VAg2PO6 (C2/m), (100) biaxial strain, ε = -1% by HSE06 → mean atomic volume 12.4 Å³/atom [experiment: unstrained VAg2PO6 (C2/m): volume 12.33 Å³/atom (diffraction)]
HgAg2SiS3Te (Cm), (010) biaxial strain, ε = -1% by PBEsol → mean atomic volume 23.3 Å³/atom
AlPt7 (Fm-3m), at p = 4 GPa by MEAM (force field) → mean atomic volume 14.6 Å³/atom
ordered Rb0.75K0.25InBiH (R3m) by PBEsol → mean atomic volume 30.7 Å³/atom
Sn3In3Pd4 (P2/c) by PBEsol → mean atomic volume 20.2 Å³/atom
Zr3PtS6Se2 (R-3m) by HSE06 → mean atomic volume 23.3 Å³/atom
Nb2ScLuSi2 (Ima2) by HSE06 → mean atomic volume 19.1 Å³/atom
MoHfN2 (P-6m2), at p = 8 GPa by r2SCAN → mean atomic volume 10.8 Å³/atom